First-principles data

According to GFN1-xTB (tight binding), monoclinic Ga₄NPAs₂ (C2) has a V/N of 20.3 Å³/atom.
At the PET-OMAD-S+D3(BJ) (machine-learned potential) level, In5AlP2As4 (Cm) shows a lowest optical phonon frequency at Γ (imaginary shown as negative) of 35.58 1/cm.
At the B3LYP level, tetragonal Cs₂SiBrI₅ (I4mm) shows a calculated direct band gap of 1.350 eV.
At the TPSS level, orthorhombic TaTi₃Si₄ (Pmmm) (remark: doubtful: it includes the strain energy of another functional's geometry) shows a formation energy of -0.51 eV per atom.
At the optB86b-vdW level, a 2D form of chromium oxybromide (CrOBr) (-3% in-plane biaxial strain) shows a net magnetic moment μ of 1.00 Bohr magnetons per atom.
At the PBE level, w-aluminum nitride (+2% [0001] uniaxial strain) shows an average lateral strain of -0.355 %.
According to PBEsol, Al2PAs (R3m) has a V/N of 21.6 Å³/atom.
According to MACE-MPA-0 (machine-learned potential), tetragonal Cs₂AuAlI₆ (P4/mmm) has a lowest optical phonon frequency at Γ (imaginary shown as negative) of -149.1 1/cm.
At the PBEsol level, hcp Co (P63/mmc) (+2.4% biaxial strain in the (0001) plane, other dimensions held) (remark: doubtful) shows a mean magnitude of the group velocity on the Fermi surface of 3.355 10⁵ m/s and an E(ε) − E(0) of 19.75 meV per atom.
According to PBEsol, tetragonal Cd₃SeTe₂ (I4̄m2) has a calculated direct band gap of 0.480 eV.
At the PBE+U level, Co2Zn2Nb2O9 (P-3c1) shows a largest local magnetic moment (spin contribution) of 2.720 μ_B.
According to PBEsol, trigonal tin nitride (Sn₃N₄) (P31c) has a calculated band-gap energy of 0.29 eV. Experimentally, Sn3N4 (γ, spinel, Fd-3m) has a band gap of 1.55 eV.
At the PBE level, tetragonal Cs₃Na₂Br₅ (I4/mmm) shows a V/N of 42.8 Å³/atom.
According to PBE, Zr (Fm-3m) (remark: doubtful: it includes the strain energy of another functional's geometry) has an energy relative to bcc of -44.91 meV per atom.
At the GFN1-xTB (tight binding) level, tetragonal Co₃NiSi₈ (I4/mmm) shows a V/N of 13.9 Å³/atom.
According to r²SCAN+SOC, trigonal Li₂AgHF₂ (P3̄m1) (under biaxial strain of -2.25% in the (0001) plane) (remark: doubtful: so small a gap may close between the k-points) has a calculated band-gap energy of 0.03 eV.
At the PET-MAD-S 1.6 (machine-learned potential) level, hexagonal molybdenum phosphide (under biaxial strain of -1% in the (0001) plane) shows an E(ε) − E(0) of 3.057 meV per atom and an average in-plane stress (tensile positive) of -3.429 GPa.
According to AM05, trigonal Li₂RhScO₄ (P3̄m1) (lattice parameters set to Li₂RhAlO₄ values) has a calculated band-gap energy of 1.24 eV.
At the PBE level, zinc blende gallium antimonide (-1.5% [110] uniaxial strain) shows an E(ε) − E(0) of 1.575 meV per atom and an applied uniaxial stress (σ > 0 for tension) of -1.115 GPa.
At the LDA level, γ-P3N5 (Imm2) shows a lattice constant a of 2.610 Å, a unit-cell parameter b of 12.80 Å, a c-axis lattice parameter of 4.357 Å, a ρ_calc of 3.717 g/cm3 and a mean NN distance of 1.659 Å. Measurements on it find a = 2.613 Å (powder XRD, on the paper's own axes) and a density of 3.65 g/cm³ (γ).
At the PET-OMat-S (machine-learned potential) level, NiAl2 (C2/m) (-0.75% biaxial strain in the (001) plane) shows an E(ε) − E(0) of 0.872 meV per atom and an average in-plane stress (tensile positive) of -1.407 GPa.
According to PBEsol, hexagonal ZrZnSi (P6̄2m) has a DOS within ~0.2 eV of EF of 0.308 states/eV per atom.
According to LDA, rhombohedral In₃Ga₂Sb₅ (R3m) (under biaxial strain of -2% in the (0001) plane) has a V/N of 30.5 Å³/atom.
According to PBE, SnGeSeTe (R3m) (+0.5% biaxial strain in the (11-20) plane) (remark: doubtful) has an orientationally averaged effective hole mass (harmonic average) of 0.157 mₑ.
According to PBE+D3(BJ), TaRe3S6Te2 (P-6m2) has a V/N of 19.0 Å³/atom.
According to PBEsol, monoclinic MgHg₅S₃Se₃ (Pm) has a calculated band-gap energy of 0.00 eV.
According to PBE, hexagonal Li3P (P63/mmc) has a bulk modulus B0 of 41 GPa. In experiments on it, the bulk modulus is 30 GPa (hexagonal Na3As-type, powder, 300 K, XRD pressure-volume data).
At the PBE level, B2 cobalt aluminide (Pm3̄m) shows a DOS within ~0.2 eV of EF of 0.398 states/eV per atom.
According to MACE-MPA-0 (machine-learned potential), dhcp Al (P63/mmc) (started as P63/mmc) has an isotropic shear modulus μ (Hill approximation) of 24.97 GPa, a Hill-averaged Young's modulus of 67.86 GPa and an energy relative to fcc of 8.83 meV per atom. As measured, Al (Fm-3m) has a shear modulus of 25 GPa (approximate) and a Young's modulus of 68 GPa.
According to PET-OMat-S (machine-learned potential), orthorhombic PdNiSi₂ (Pmn2₁) has a bulk modulus B0 of 150 GPa.
At the SevenNet-0 (machine-learned potential) level, LiBeAs (P4/nmm) (+1.5% biaxial strain in the (110) plane) shows a lowest optical phonon frequency at Γ (imaginary shown as negative) of 70.76 1/cm.
According to PBEsol, a 2D form of Bi₂Te₂Se (+1% in-plane biaxial strain) has an E(ε) − E(0) of 1.436 meV per atom and a mean normal membrane stress (tension positive) of 0.748 N/m.